First-principles data

When Be1 Cd2 Se4 Zn1 (Pm) (+0.75% biaxial strain in the (100) plane) is calculated with PBE, the directional harmonic mean hole mass ⟨1/mh*⟩⁻¹ is 0.280 m0, the energy relative to the unstrained structure is 0.696 meV/atom and the average in-plane normal stress (+ tensile, − compressive) is 0.677 GPa. Measurements on GeTe (R3m) find an optical gap of 0.8 eV (crystalline, approximate absorption edge, probably Burstein-shifted above the true gap). We ran WC on cubic GeTe (Fm-3m) and found that its computed band gap is 0.20 eV. In experiments on In0.5Al0.5P (zincblende random alloy, F-43m), the smallest direct gap is 2.6 eV (film, low-temperature optical absorption). When InAlP2 (P3m1) (on the lattice of InGaP2) is calculated with optB88-vdW, the computed band gap is 1.21 eV. When Ba2 O6 Pb1 Zr1 (P4/mmm) is calculated with vdW-DF-C09, the me* is 0.27 m0.